Computed values

Bi₄Se₃Te₃ (C2, #5) | PET-OMAD-S (machine-learned potential) | cell volume per atom 30.5 A^3/atom
Ga₃PAs₂ (P3m1, #156), -1.5% (0001) biaxial strain | SevenNet-0 (machine-learned potential) | strain energy 3.772 meV/atom | average of the two in-plane principal stresses (tension taken as positive) -1.796 GPa
o-hafnium dioxide (Pca2₁, #29), uniaxially strained by -1% along [100] | r²SCAN | theoretical minimum vertical band gap 5.109 eV [lab value: unstrained HfO2 (phase not stated): smallest direct gap 5.9 eV]
beta-trisilicon tetranitride, input structure in space group P63/m | PET-MAD-S 1.6+D3(BJ) (machine-learned potential) | cell volume per atom 10.3 A^3/atom [lab value: volume 10.39 Å³/atom (150 K, diffraction)]